Calculated properties

formula; space group; case; experimental value; functional; remark; result
hafnium titanium carbide HfTiC; Fmmm; -; -; rev-vdW-DF2; -; DOS within ~0.2 eV of EF 0.498 states/eV per atom
Cd-Pt-Co-Ni compound Cd3Pt6CoNi2; C2/m; -; -; GAM; -; magnetization M 0.39 μB/atom
strontium hafnium zirconium oxide Sr2HfZrO6; I4/m; -; -; mBEEF; -; me* 0.66 m_e
RuAu; P4/nmm; -; -; AM05; -; "DOS within ~0.2 eV of EF 0.822 states/eV per atom; average Fermi velocity 4.092 10⁵ m/s"
Os-Ga compound OsGa3; P42/mnm; biaxially strained by -1.2% in the (001) plane; -; PBEsol; -; "strain energy 3.741 meV per atom; mean biaxial stress (tension positive) -2.883 GPa"
CNTaV; P-6m2; -; -; MACE-MPA-0 (machine-learned potential); -; average volume per atom 11.7 Å3/atom
Ag2Se4SiZn; Pmn21; -; -; PBEsol; -; me* 0.09 m_e
AsBi2N; P4/mmm; cell parameters taken from Y2AsN; -; PBEsol+SOC; -; DOS within ~0.2 eV of EF 0.240 states/eV per atom
IrPt2Al3; Cmmm; on the lattice of IrCu2Al3; -; PBEsol; -; "DOS within ~0.2 eV of EF 0.448 states/eV per atom; Drude plasma energy ħω_p averaged over directions 6.064 eV; direction-averaged ρλ 9.689 10⁻¹⁶ Ω m²"
SrNiF6; R-3m; -4.5% biaxial strain in the (11-20) plane; unstrained SrNiF6 (R-3m): volume = 12.02 Å³/atom (diffraction); r2SCAN; -; average volume per atom 11.5 Å3/atom
CTi2; P-3m1; -; -; PBEsol; -; average volume per atom 12.9 Å3/atom
Hf-Co-Au compound HfCo2Au; P4/mmm; -; -; r²SCAN+rVV10; -; magnetization M 0.22 μB/atom
MgCd3Zn2Se6; P3m1; -; -; PBEsol; -; lowest zone-center optical phonon frequency (negative if imaginary) 22.64 cm^-1
Ni-Mn-Cu compound Ni4MnCu3; Fmm2; -; -; AM05; doubtful: it includes the strain energy of another functional's geometry; energy of mixing ΔE_mix (reference states: NiCu and NiMn, both in space group Pmmn) 18.24 meV per atom
In-Cu compound InCu; P63/mmc; under 10 GPa; -; r2SCAN; -; "lattice parameter a 4.050 angstrom; lattice parameter c 4.767 angstrom; density 8.747 g/cm3; mean nearest-neighbor separation 2.504 angstrom; minimum first-shell coordination distance d_min of Cu 2.384 angstrom; distance from Cu to its farthest first-shell neighbor 2.625 angstrom"
Mo-Ru compound Mo5Ru; P4/mmm; cell parameters taken from Ta5Ru; -; r2SCAN; -; calculated bandgap 0.00 eV
Ba-Ir-Ni compound BaIr2Ni; R-3m; -; -; r²SCAN+rVV10+SOC; doubtful: the gap is so narrow that the bands may be crossed or inverted; calculated min. direct gap 0.202 eV
L12 NbRh3; -; biaxially strained by +3% in the (110) plane; unstrained NbRh3 (Pm-3m): volume = 14.34 Å³/atom (diffraction); HSE06; -; average volume per atom 14.8 Å3/atom
Cd8S2SeTe5; P1; -; -; HSE06; -; calculated bandgap 1.54 eV
lanthanum nickel oxide La2NiO2; I4/mmm; cell parameters taken from La2NiN2; -; r2SCAN; without LO-TO splitting; highest optical phonon frequency at Γ 541 cm^-1
Mg-Sc-Pt compound MgScPt; Cmcm; -; -; MN12-SX; -; DOS within ~0.2 eV of EF 0.466 states/eV per atom
strontium lithium oxide SrLi2O2; I41/amd; -; -; HSE06+BSE; -; "lowest direct exciton binding energy 0.676 eV; photon energy of the first optically allowed exciton resonance 4.132 eV; index of refraction at 589 nm (excitons included) 1.930"
TaW; P4/nmm; -; -; PBEsol; -; "single-crystal elastic constant C13 188.6 GPa; single-crystal elastic constant C33 385.8 GPa; single-crystal elastic constant C44 104.4 GPa; ν_VRH 0.322; speed of sound (longitudinal, polycrystalline) 4.695 km/s; shear sound speed (polycrystalline) 2.408 km/s"
Mn-Fe-Co compound MnFe2Co3; P2/m; -; -; PET-OMat-S (machine-learned potential); -; lowest zone-center optical phonon frequency (negative if imaginary) 132.6 cm^-1
ZnSiO3; R3c; -; -; r²SCANh; -; calculated min. direct gap 5.618 eV
cubic Al3Ti; -; -; -; r2SCAN; -; "DOS within ~0.2 eV of EF 0.552 states/eV per atom; average Fermi velocity 5.416 10⁵ m/s; Drude plasma energy ħω_p averaged over directions 6.035 eV; direction-averaged ρλ 9.447 10⁻¹⁶ Ω m²"
NbIrCo4; F-43m; -; -; PET-OMat-S (machine-learned potential); -; formation energy -0.17 eV atom⁻¹
CdHg2S3TeZn; Amm2; -; -; r2SCAN; -; calculated min. direct gap 0.393 eV
ordered AlAs0.5Sb0.5; P3m1; biaxially strained by +0.5% in the (0001) plane; -; PBEsol; -; "strain energy 0.523 meV per atom; mean biaxial stress (tension positive) 0.659 GPa"
NaLi3Be2TeS3; Cm; -; -; r2SCAN; -; formation energy -1.17 eV atom⁻¹
D022-type AlNi3; -; -; AlNi3 (L1_2, Pm-3m): formation enthalpy = -36.6 kcal/mol; OFR2; -; formation energy -0.39 eV atom⁻¹
Ag2GeS3; Cc; biaxially strained by -0.5% in the (010) plane; unstrained Ag2GeS3 (orthorhombic, Cmc21): density = 4.82 g/cm³ (experimental); HSE06; -; "lattice parameter a 6.772 angstrom; b lattice parameter 12.46 angstrom; lattice parameter c 6.620 angstrom; density 4.743 g/cm3; mean nearest-neighbor separation 2.310 angstrom; minimum first-shell coordination distance d_min of Ge 2.168 angstrom"